Calculations on MgCoPd₆ in P4/mmm with WC yield an electronic density of states near the Fermi level (within about 0.4 eV) of 1.103 states/eV per atom, an electron spin polarization in an energy window around E_F of -32.68 % and a largest local spin magnetic moment μ_spin of 2.049 μB.
Calculations on a neutral In-on-Ga antisite in InGaN2 in P-4m2 (32-atom cell) with r2SCAN+rVV10 yield a theoretical max. energy gap near E_F of 0.578 eV and a theoretical energy separation between the highest filled and lowest empty states of 0.578 eV. In the lab, In0.5Ga0.5N (alloy, wurtzite, P63mc) shows a band gap of 1.75 eV (film, 295 K, optical absorption).
With r²SCAN, we obtain for a Zr₂N₂Se(10-11) slab in P6₃/mmc (6.1 Å film) an ionization energy of 5.99 eV.
With HSE, we obtain for Co substituting for Fe in LiSr2Fe2N3 in C2/c (1 in 8) a substitutional energy of 0.25 eV.